In2Ga3AlAs6 (P3m1) by SevenNet-l3i5 (machine-learned potential) → V/N 25.7 Å³ per atom
Mo2ReS8V (Pmm2), biaxially strained by +1.2% in the (010) plane by r²SCAN+D3(BJ) → V/N 17.7 Å³ per atom
Ba3IrNiO6 (R-3c) by r²SCAN → largest on-site spin moment 1.580 μB
Nb3AsP2 (Cm), Cm order with 50% unlike pairs by r²SCAN (remark: doubtful: it includes the strain energy of another functional's geometry) → energy difference ΔE with respect to the Cm arrangement having 25% dissimilar-atom pairs 3.072 meV per atom
FO2Ta (P4/mmm), uniaxial [001] strain of -3.6%, laterally clamped by PET-MAD-S 1.6 (machine-learned potential) → frequency of the lowest Γ-point optical mode (negative values denote imaginary frequencies) -128.4 cm^-1
Cd4SSe2Te (Pm), +2.25% biaxial strain in the (010) plane by PBEsol → lattice parameter a 7.214 Å, lattice parameter b 4.230 Å, lattice parameter c 7.662 Å, density 5.449 g/cm^3, avg. NN distance rNN 2.621 Å, min. Te–1NN distance 2.784 Å
MoCo3 (Pm-3m), on the lattice of TaCo3 by rSCAN → computed band gap Eg 0.00 eV
Al2GaP3 (P3m1), -1.5% (11-20) biaxial strain, out-of-plane dimension fixed by r²SCAN → computed band gap Eg 1.72 eV
FeMnPd2 (I-4m2) by PBEsol → net magnetization 0.15 μB per atom
ordered W0.25Mo0.75N (Fmm2), uniaxial strain ε = +0.8% along [010] by PBEsol → distance from Mo to its farthest first-shell neighbor 2.199 Å, ⟨ε⊥⟩ -0.185 %
Al2NbRu4Ti (Pmm2) by PBEsol → density 8.660 g/cm^3, avg. NN distance rNN 2.563 Å, lattice parameter a 3.909 Å, lattice parameter b 4.091 Å, lattice parameter c 7.184 Å, Ru-site bond length averaged over the 12 nearest neighbours 2.730 Å
GaB5N3P3 (P3m1) by r²SCAN+rVV10 → N(E) within ~0.4 eV of EF 0.252 states/eV per atom
GeO12Si4Sn (C2), biaxially strained by -1% in the (001) plane by PET-OMat-S (machine-learned potential) → V/N 14.0 Å³ per atom
ordered Ga0.4Al0.6P (I-4m2), at 3 GPa by PBE → lattice parameter a 3.851 Å, lattice parameter c 27.17 Å, density 3.092 g/cm^3, avg. NN distance rNN 2.355 Å, min. Al–1NN distance 2.354 Å, distance from Al to its farthest first-shell neighbor 2.357 Å
Al2InO6Y (R32) by PBEsol → E_form -2.87 eV per atom
PdSbSc (F-43m), at the lattice parameters of ScNiSb by HSEsol → computed band gap Eg 0.57 eV; vs experiment: unstrained PdSbSc (F-43m): band gap 0.23 eV
ordered Ta0.25Nb0.75N (Pmmm) by PBE → N(E) within ~0.2 eV of EF 0.421 states/eV per atom
Al2Bi2Co2O9 (Pbam) by PBE+U → largest on-site spin moment 0.000 μB
GaGe2SbTe5 (P3m1), P3m1 chemical order, 10% hetero-pairs by LDA (VWN) (remark: doubtful: it includes the strain energy of another functional's geometry) → energy difference ΔE with respect to the P3m1 arrangement having 20% dissimilar-atom pairs 8.967 meV per atom
FeO6Pb2Zr (Fm-3m) by PBEsol → net magnetization 0.20 μB per atom
N2OSi2 (Cmc21), biaxially strained by -2% in the (001) plane by PET-OMat-S (machine-learned potential) → V/N 11.7 Å³ per atom; vs experiment: unstrained N2OSi2 (Cmc21): volume 11.81 Å³/atom (diffraction)
Ti4ZrN5 (Immm) by PET-MAD-S 1.6 (machine-learned potential) → frequency of the lowest Γ-point optical mode (negative values denote imaginary frequencies) 153.5 cm^-1
Sr3ReH7 (P63/mmc) by PBEsol → me* 0.95 m0
L11 CuNi, at 1.5 GPa by PET-OMat-S (machine-learned potential) (remark: without LO-TO splitting) → highest optical phonon frequency at Γ 294 cm^-1